Computed values

DD-r2SCANH gives VNO2F6 (space group Cmmm) a theoretical direct band gap of 7.830 eV.
r2SCANh gives In5AlP6 (space group Pm) a theoretical direct band gap of 1.883 eV.
evGW0@r2SCAN gives C3H5N9 (space group P-1) ((001)-plane biaxial strain: +3%) a theoretical direct band gap of 7.080 eV.
B1WC predicts that BaMgLaTaO6 (space group F-43m) has a theoretical direct band gap of 4.996 eV.
r2SCAN0 gives PbO (lead oxide) (space group Fm-3m) (lattice fixed to that of BaO) a theoretical direct band gap of 1.419 eV. Experimentally, unstrained PbO (P4/nmm) has a smallest direct gap of 2.84 eV (300 K, optical absorption).
GLLB-SC predicts that K3Ag2AuAs2 (potassium silver gold arsenide) (space group C2/m) (+2.4% equibiaxial strain in (001), other strain components zero) has a theoretical direct band gap of 2.582 eV.
LC-ωPBE gives CSe2 (space group R-3c) (at 1 GPa) a theoretical direct band gap of 7.754 eV.
GW (G₀W₀@PBE) gives MgZn2Cl6 (magnesium zinc chloride) (space group C2/m) a theoretical direct band gap of 6.703 eV.